ordered Cd₀.₂₅Hg₀.₇₅Te [R3m, no. 160], at a pressure of 0.5 GPa
functional: HSE06 hybrid DFT
volume: 34.9 Å³ per atom

hexagonal titanium diboride
functional: DFT-LDA
volume: 8.2 Å³ per atom
measured: volume 8.55 Å³/atom (diffraction)

Pd2AgS3 [P-3m1]
functional: r2SCAN+SOC
volume: 18.4 Å³ per atom

aluminum nitride [Fm3̄m, no. 225], biaxially strained by +2.4% in the (001) plane
functional: PET-OMat-S (machine-learned potential)
volume: 8.7 Å³ per atom
measured: unstrained AlN (P63mc): volume 10.43 Å³/atom (diffraction)

ordered W₀.₅Mo₀.₅S₁.₅Se₀.₅ [P3m1, no. 156], [0001] axis strained uniaxially by +1.2%
functional: GFN1-xTB (tight binding)
remark: doubtful: it relaxed to a cell whose proportions differ from the given one's by over 8%
volume: 17.9 Å³ per atom

chalcopyrite magnesium silicon nitride [I4̄2d, no. 122]
functional: GAM
volume: 10.7 Å³ per atom

ScPt2Ni [P4/mmm]
functional: DFT (PBEsol)
volume: 14.4 Å³ per atom

Mg₂Pb₂SnS₅ [R3m, no. 160], at a pressure of 2 GPa
functional: DFT-LDA
volume: 21.2 Å³ per atom

ordered MgGe₀.₅Si₀.₅P₂ [I4̄, no. 82]
functional: DFT-LDA
volume: 20.9 Å³ per atom

chromium diselenide [R3̄m, no. 166]
functional: rVV10
volume: 21.4 Å³ per atom

Nb₄B₂SnO [P6̄m2, no. 187]
functional: MACE-MPA-0 (machine-learned potential)
volume: 14.0 Å³ per atom

SrRu2GeAs [I4mm], +1% biaxial strain in the (001) plane
functional: r2SCAN meta-GGA
volume: 19.4 Å³ per atom

Ti₆CO₂ [P3̄1m, no. 162]
functional: r2SCAN meta-GGA
volume: 12.4 Å³ per atom

ordered Mg₀.₈Zn₀.₂Se [R3m, no. 160]
functional: HISS
volume: 25.4 Å³ per atom

ordered InP₀.₅As₀.₅ [P3m1, no. 156], biaxially strained by -1.2% in the (0001) plane
functional: r2SCAN meta-GGA
volume: 26.6 Å³ per atom

Ti₂MoNi [P4/mmm, no. 123]
functional: r2SCAN meta-GGA
volume: 14.6 Å³ per atom

Nb3V2Cr [Cmmm], +1.2% biaxial strain in the (001) plane
functional: rMS-RPBEl
remark: doubtful: it relaxed to a cell whose proportions differ from the given one's by over 8%
volume: 15.5 Å³ per atom

ordered In₀.₅Ga₀.₅P [P3m1, no. 156], at a pressure of 1 GPa
functional: DFT-LDA
volume: 22.0 Å³ per atom

Ni2CuTi [I4/mmm]
functional: r2SCAN meta-GGA
volume: 11.8 Å³ per atom

ordered Cd₀.₂₅Hg₀.₅Zn₀.₂₅Te [P4̄m2, no. 115]
functional: PBEsol+D3
volume: 31.5 Å³ per atom

HfSnS₂Te₂ [P3m1, no. 156]
functional: r2SCAN+rVV10
volume: 27.5 Å³ per atom

RbF₂ [I4/mmm, no. 139], [100] axis strained uniaxially by +1%
functional: r2SCAN meta-GGA
volume: 18.8 Å³ per atom

GaSnSb [P3̄m1, no. 164]
functional: DFT-LDA
volume: 29.9 Å³ per atom

SrPd₄Ag [F4̄3m, no. 216]
functional: r2SCAN+SOC
volume: 18.4 Å³ per atom